First-principles data

| Crystal | Symmetry | Functional | Formation energy [eV per atom] | observed |
|---|---|---|---|---|
| dyscrasite (Ag3Sb) | Pmm2, no. 25 | r2SCAN meta-GGA | 0.1 | formation enthalpy 0.841 kJ/mol (298.15 K, solid-state galvanic cell) |
| FeCr2Cl6 (iron chromium chloride) | Pnnm, no. 58 | r2SCAN+U+rVV10 | -1.3 | - |
| intermetallic Ti3Fe17 | I4/mcm, no. 140 | r2SCAN meta-GGA | 0.2 | - |
| LuSeCl | Pmmn | r2SCAN+rVV10 | -2.3 | - |